Simulation summary

We ran DFT (PBEsol) on ordered Ga0.25Al0.75As (space group R3m, rhombohedral) and found that its bulk modulus is 72 GPa.
When Cd3Se2Te (space group P-3m1, trigonal) is calculated with PET-OMAD-S (machine-learned potential), the bulk modulus is 62 GPa.
When fluorite cadmium difluoride (space group Fm-3m, cubic) (at the lattice parameters of HgF2) is calculated with PET-OMAD-S (machine-learned potential), the bulk modulus is 71 GPa. As measured, unstrained CdF2 (Fm-3m) has a bulk modulus of 106 GPa.
We ran EAM (force field) on Ti2CuAl (space group P4/mmm) and found that its bulk modulus is 87 GPa.
When W2CaSrO8 (space group I-4, tetragonal) is calculated with PET-OMAD-S (machine-learned potential), the bulk modulus is 75 GPa.
When metacinnabar (mercury(II) sulfide) (under 2 GPa) is calculated with DFT (PBEsol), the bulk modulus is 70 GPa. In the lab, HgS (cinnabar) at ambient pressure shows a bulk modulus of 19.4 GPa (isothermal, powder XRD).
We ran PET-OMat-S (machine-learned potential) on MoSi2C3 (space group P3m1, trigonal) and found that its bulk modulus is 205 GPa.
When Ca4SO3 (space group Pm-3m, cubic) is calculated with DFT (PBEsol), the bulk modulus is 90 GPa.
When HgCd2S3 (space group Imm2, orthorhombic) is calculated with PET-OMAD-S (machine-learned potential), the bulk modulus is 60 GPa.
When B2 CaCd (space group Pm-3m) is calculated with DFT (PBEsol), the bulk modulus is 36 GPa.
When rock salt calcium monotelluride (under 1 GPa) is calculated with DFT (PBEsol), the bulk modulus is 45 GPa. In experiments on CaTe (Fm-3m), the bulk modulus is 41.8 GPa (high-pressure X-ray diffraction).
We ran DFT (PBEsol) on SnZnLu (space group F-43m, cubic) and found that its bulk modulus is 68 GPa.
We ran PET-OMAD-S (machine-learned potential) on rock-salt SrSe (space group Fm-3m) and found that its bulk modulus is 40 GPa. In experiments on it, the bulk modulus is 46.7 GPa (298 K, isothermal).
We ran DFT (PBEsol) on CaMgO2 (space group R-3m, rhombohedral) and found that its bulk modulus is 132 GPa.
We ran DFT (PBEsol) on SrPd2P2 (space group I4/mmm) and found that its bulk modulus is 119 GPa.
We ran DFT (PBEsol) on NiRh3 (space group P-6m2, hexagonal) and found that its bulk modulus is 274 GPa.
When Pb4SeS3 (space group Pm-3m) is calculated with PET-OMAD-S (machine-learned potential), the bulk modulus is 53 GPa.
When BaCd (space group R-3m) is calculated with PET-OMAD-S (machine-learned potential), the bulk modulus is 23 GPa.
When PtRhCu2 (space group P4mm, tetragonal) is calculated with PET-MAD-S 1.6 (machine-learned potential), the bulk modulus is 189 GPa.
We ran PET-OMAD-S (machine-learned potential) on B4PN3 (space group Cm, monoclinic) and found that its bulk modulus is 276 GPa.
We ran DFT (PBEsol) on caesium iodide (space group Fm-3m, cubic) and found that its bulk modulus is 10 GPa. Measurements on CsI (cubic, Pm-3m) find a bulk modulus of 13 GPa (293 K, polycrystal average from single-crystal data).
We ran PET-OMat-S (machine-learned potential) on TaGeC2 (space group R3m, rhombohedral) and found that its bulk modulus is 168 GPa.
When AlB2-type ZrB2 (space group P6/mmm) is calculated with DFT (PBEsol), the bulk modulus is 251 GPa. In experiments on it, the bulk modulus is 240.1 GPa (single crystal, 300 K, rectangular parallelepiped resonance).
When boron nitride (space group F-43m, cubic) is calculated with DFT (PBE), the bulk modulus is 374 GPa. When it is measured, the bulk modulus is 382 GPa (zincblende, angle-dispersive XRD).
We ran DFT (PBEsol) on BiLiCs2Cl6 (space group Fm-3m, cubic) and found that its bulk modulus is 22 GPa.
We ran DFT (PBEsol) on Cu2TaTi (space group P4/mmm, tetragonal) and found that its bulk modulus is 175 GPa.
We ran DFT (PBEsol) on inverse perovskite AlSc3C and found that its bulk modulus is 106 GPa.
When VTiC (space group R3m, rhombohedral) is calculated with DFT (PBEsol), the bulk modulus is 183 GPa.
We ran DFT (PBE) on zinc blende carborundum (under 2 GPa) and found that its bulk modulus is 220 GPa. In the lab, SiC (β, F-43m) at ambient pressure shows a bulk modulus of 220 GPa.
When Ti2HfN3 (space group I4/mmm, tetragonal) is calculated with DFT (PBEsol), the bulk modulus is 282 GPa.
We ran DFT (PBEsol) on ScMgB4 (space group Pmmm, orthorhombic) and found that its bulk modulus is 177 GPa.
When alpha-molybdenum diboride (space group P6/mmm, hexagonal) is calculated with DFT (PBEsol), the bulk modulus is 321 GPa. Experimentally, MoB2 (P6/mmm) has a bulk modulus of 317 GPa (powder, synchrotron XRD in a diamond anvil cell to 32.1 GPa).